[PBEsol] alpha-GeTe [R3m], (11-20) surface, 12.5 Å film: ionization energy = 4.7 eV
[PBE] Ta₄MnS₈ [P6₃/mmc, No. 194], neutral Ta vacancy (site 2 of 2), calculated in a cell of 26 atoms: net spin magnetic moment per cell = 7.915 μ_B, maximum local spin moment = 3.691 μ_B
[PBE] rock salt HfN: unit-cell edge length a = 4.534 angstrom [expt.: a = 4.525 Å]
[r2SCAN] GeSi₅C₅Sn [R3, No. 146], In replacing Si (site 2 of 3), substituted fraction x = 1/10 (remark: doubtful): ΔE_sub = 3.5 eV
[PBE] AgCdSb [F4̄3m, No. 216], Sn replacing Sb, substituted fraction x = 1/8: DOS near E_F (about ±0.4 eV) = 0.346 states/eV per atom
[PBEsol] Al₂In₂GaP₃As₂ [Pm, No. 6]: electron effective mass = 0.11 m_e
[LDA] Ge₂Al₂S₅ [P3̄m1, No. 164] (remark: doubtful): DOS near E_F (about ±0.2 eV) = 0.036 states/eV per atom
[HSE06@PBE] wurtzite CdSe [P63mc], (10-10) surface, 7.5 Å film: calculated smallest direct gap = 2.129 eV [expt.: bulk CdSe (α, P63mc): band gap 1.74 eV (298 K)]